First-principles data

ZnBiAsSe (R3m)
functional: PET-OMat-S (machine-learned potential)
volume: 30.7 Å³/atom

HfV4W (F-43m)
functional: r2SCAN meta-GGA
volume: 15.0 Å³/atom

SnGe5Pb2 (R3m)
functional: HSE12
volume: 29.2 Å³/atom

palladium aluminum telluride PdAlTe4 (C2/m), -2.4% (001) biaxial strain
functional: HSE06 hybrid DFT
volume: 25.4 Å³/atom

Cd3 Mg3 Se5 Te1 (P3m1), -1.6% uniaxial strain parallel to [0001]
functional: DFT (PBEsol)
volume: 27.9 Å³/atom

Na3 O4 P1 (I-42m)
functional: SCAN+rVV10
volume: 13.2 Å³/atom

LaAg2GeSi (I4mm), +2.4% biaxial strain in the (001) plane
functional: r2SCAN meta-GGA
volume: 20.9 Å³/atom

intermetallic YRh3Sn2 (P6mm)
functional: SOGGA
volume: 19.1 Å³/atom

cesium magnesium hydride Cs2MgH4 (I4/mmm), -1.2% (100) biaxial strain
functional: r2SCAN meta-GGA
volume: 19.2 Å³/atom
experiment: unstrained Cs2MgH4 (Pnma): volume = 23.59 Å³/atom (diffraction)

Cd3InGa2Sb3S3 (Cm)
functional: HSE06 hybrid DFT
volume: 28.3 Å³/atom

C1 Cl2 Lu1 Sc1 (P2/m)
functional: r²SCAN+D3(BJ)
volume: 19.0 Å³/atom

Al2 As3 Ga2 P1 (P3m1)
functional: DFT-LDA
volume: 21.7 Å³/atom

CuAu2Zn (P4/mmm)
functional: r2SCAN meta-GGA
volume: 15.1 Å³/atom

intermetallic BaCaAu2Bi2 (C2/m)
functional: DFT (PBEsol)
volume: 28.4 Å³/atom

titanium niobium antimonide Ti2NbSb (P4/mmm)
functional: DFT-LDA
volume: 17.2 Å³/atom

intermetallic V2IrCu (P4/mmm)
functional: r2SCAN meta-GGA
volume: 13.2 Å³/atom

intermetallic Mg2Co3Ga (R-3m), -1% (0001) biaxial strain
functional: r2SCAN meta-GGA
volume: 13.7 Å³/atom

intermetallic CaYIr4 (F-43m), +1% (001) biaxial strain
functional: DFT (PBEsol)
volume: 17.7 Å³/atom

calcium tin sulfide CaSnS2 (P4/nmm), relaxed from P21/m
functional: SCAN0
volume: 24.2 Å³/atom

Al1 In2 N2 P1 (P3m1)
functional: DFT (PBEsol)
volume: 16.7 Å³/atom

potassium thallium gold telluride KTlAu2Te2 (C2/m)
functional: r2SCAN meta-GGA
volume: 30.9 Å³/atom

silver thorium gold selenide Ag2ThAu2Se4 (C2/m)
functional: PET-MAD-S 1.6 (machine-learned potential)
volume: 23.2 Å³/atom

H2GaBr5 (P1)
functional: PET-OMat-S+D3(BJ) (machine-learned potential)
volume: 27.5 Å³/atom

intermetallic Ba3CaMg2 (P4/mmm)
functional: HISS
volume: 47.1 Å³/atom